Computed values

Within r2SCAN+U, Ni₃(BO₃)₂ (trinickel diborate) (Pnnm) is found to have a cell parameter a of 4.467 Å, a cell parameter along the b axis of 5.408 Å and a unit-cell parameter c of 8.312 Å. When it is measured, a = 4.459, b = 5.396, c = 8.297 Å (diffraction, on the paper's own axes).
CuAl2-type Zr₂Ni was studied in PBE, where its cell parameter a equals 6.504 Å and its unit-cell parameter c equals 5.233 Å. Measurements on it find a = 6.47, c = 5.24 Å (CuAl2 type, X-ray diffraction).
alpha-cobalt metal (P6₃/mmc) was studied in PBE0, where its cell parameter a equals 2.670 Å and its unit-cell parameter c equals 4.110 Å. As measured, it has a = 2.507, c = 4.069 Å (hexagonal).
BiVO2(SeO3)2 (P21/c) was studied in vdW-DF2, where its cell parameter a equals 7.005 Å, its cell parameter along the b axis equals 7.330 Å, its unit-cell parameter c equals 28.095 Å and its interaxial angle β equals 90.04 °.
Within PBE+D3, CrC₆O₆ (chromium carbonyl) (Pnma) (remark: D3 may have made this false) is found to have a cell parameter a of 11.674 Å, a cell parameter along the b axis of 11.035 Å and a unit-cell parameter c of 6.276 Å. Experiment gives it a = 11.769, b = 11.092, c = 6.332 Å (diffraction, on the paper's own axes).
Within r2SCAN+D3, Li (Im-3m) is found to have a cell parameter a of 3.423 Å. When Li (Im-3m) is measured, a = 3.49 Å (bcc).
Within rev-vdW-DF2, PrScO₃ (praseodymium scandium oxide) (Pnma) is found to have a cell parameter a of 5.812 Å, a cell parameter along the b axis of 8.044 Å and a unit-cell parameter c of 5.611 Å. Experiment gives it a = 5.78, b = 8.024, c = 5.607 Å (orthorhombic perovskite, Pnma setting, powder X-ray diffraction, on the paper's own axes).
hexagonal close-packed thulium was studied in PBE+D3, where its cell parameter a equals 3.513 Å and its unit-cell parameter c equals 5.452 Å. Experimentally, Tm (P63/mmc) has a = 3.538, c = 5.551 Å (hcp, 298 K).
Within HSE06+D3, CsBi₄Te₆ (caesium bismuth telluride) (C2/m) is found to have a cell parameter a of 50.925 Å, a cell parameter along the b axis of 4.314 Å, a unit-cell parameter c of 14.219 Å and an interaxial angle β of 101.41 °. As measured, it has a = 51.92, b = 4.402, c = 14.512 Å (single crystal, 293 K, single-crystal X-ray diffraction, on the paper's own axes).
BiTaO4 (Pnna) was studied in revPBE+D3, where its cell parameter a equals 5.688 Å, its cell parameter along the b axis equals 11.783 Å and its unit-cell parameter c equals 4.987 Å. Experimentally, BiTaO4 (Pnna) has a = 5.638, b = 11.773, c = 4.961 Å (diffraction, on the paper's own axes).
RbTiO(PO₄) (RTP) (Pna2₁) was studied in r2SCAN+D3, where its cell parameter a equals 12.928 Å, its cell parameter along the b axis equals 6.500 Å and its unit-cell parameter c equals 10.515 Å. Measurements on it find a = 12.995, b = 6.518, c = 10.582 Å (diffraction, on the paper's own axes).
Within HSE06, forsterite (dimagnesium silicate) is found to have a cell parameter a of 10.204 Å, a cell parameter along the b axis of 5.978 Å and a unit-cell parameter c of 4.749 Å. In the lab, Mg2SiO4 (Pnma) shows a = 10.201, b = 5.984, c = 4.755 Å (diffraction, on the paper's own axes).
Within r2SCAN+D3, Sn4As3 (R-3m) is found to have a cell parameter a of 4.086 Å and a unit-cell parameter c of 36.047 Å. Experiment gives Sn4As3 (R-3m) a = 4.09, c = 36.06 Å (laitakarite type).
CaWO₄ (calcium tungsten oxide) (I4₁/a) was studied in r2SCANh, where its cell parameter a equals 5.233 Å and its unit-cell parameter c equals 11.321 Å. As measured, it has a = 5.246, c = 11.349 Å (scheelite).
Within SCAN, Tl₃PS₄ (thallium tetrathiophosphate) (Pnma) is found to have a cell parameter a of 8.859 Å, a cell parameter along the b axis of 10.845 Å and a unit-cell parameter c of 9.096 Å. Experimentally, Tl3PS4 (Pnma) has a = 8.733, b = 10.849, c = 8.959 Å (diffraction, on the paper's own axes).
Within vdW-DF2, K₂ReH₉ (potassium nonahydridorhenate(VII)) (P-62m) is found to have a cell parameter a of 9.612 Å and a unit-cell parameter c of 5.570 Å. In the lab, it shows a = 9.599, c = 5.549 Å (diffraction).
Y3Fe5O12 (Ia-3d) was studied in LAK, where its cell parameter a equals 12.481 Å. Measurements on it find a = 12.356 Å (diffraction).
Cu2 O5 S2 Sc2 Sr3 (I4/mmm) was studied in r2SCAN, where its cell parameter a equals 4.068 Å and its unit-cell parameter c equals 25.936 Å. In the lab, it shows a = 4.07, c = 26.02 Å (powder X-ray diffraction).
Within r2SCAN, LaTi₂Al₂₀ intermetallic (Fd-3m) is found to have a cell parameter a of 14.640 Å. As measured, LaTi2Al20 (Fd-3m) has a = 14.771 Å (298 K, diffraction).
Within BEEF-vdW, B3 Cd4 O10 Y1 (Cm) is found to have a cell parameter a of 8.042 Å, a cell parameter along the b axis of 16.010 Å, a unit-cell parameter c of 3.541 Å and an interaxial angle β of 100.20 °.
Within vdW-DF-cx, ErSi2 (P6/mmm) is found to have a cell parameter a of 4.076 Å and a unit-cell parameter c of 3.810 Å. When it is measured, a = 3.78 Å (hexagonal).
Within PBEsol, marcasite chromium diantimonide is found to have a cell parameter a of 5.960 Å, a cell parameter along the b axis of 6.792 Å and a unit-cell parameter c of 3.244 Å. In experiments on it, a = 6.025, b = 6.871, c = 3.271 Å (powder, X-ray diffraction, on the paper's own axes).
Within OFR2, half-Heusler hafnium nickel stannide is found to have a cell parameter a of 6.045 Å. When it is measured, a = 6.083 Å (quoted from Jeitschko).
Within optB88-vdW, Bi₁₂SiO₂₀ (bismuth silicon oxide) (I23) is found to have a cell parameter a of 10.179 Å. When it is measured, a = 10.104 Å (sillenite, single crystal).